r2SCAN meta-GGA run on La4Hg3Zn (space group No. 123), at 8 GPa finished: atomic volume = 25.5 A^3/atom
rev-vdW-DF2 run on Mg3AuN (space group No. 221) finished: atomic volume = 15.7 A^3/atom
PET-MAD-S 1.6 (machine-learned potential) run on B3NP2 (space group No. 44) finished: atomic volume = 9.6 A^3/atom
r2SCAN meta-GGA run on BeSnSb2 (space group I-42d) finished: atomic volume = 28.2 A^3/atom
r2SCAN+SOC run on MgSc2SeSTe2 (space group P1) finished: atomic volume = 32.6 A^3/atom
r2SCAN+SOC run on AuSbSn (space group No. 129) finished: atomic volume = 24.8 A^3/atom
SCAN run on SnSiO4 (space group Cmmm) finished: atomic volume = 9.8 A^3/atom
PBEsol+D3(BJ) run on AgZn2InSe4 (space group I-42m) finished: atomic volume = 24.6 A^3/atom
optB86b-vdW run on Pb3STe2 (space group No. 139) finished: atomic volume = 31.8 A^3/atom
PET-OMAD-S (machine-learned potential) run on MgGa2 (space group No. 189) finished: atomic volume = 18.4 A^3/atom; vs measured: MgGa2 (P63/mmc): volume = 19.01 Å³/atom (diffraction)
optB88-vdW run on Cd5SSeTe3 (space group No. 160), +1.6% uniaxial strain along [0001] finished: atomic volume = 32.6 A^3/atom
r2SCAN meta-GGA run on BaPbTe2 (space group R-3m) finished: atomic volume = 39.4 A^3/atom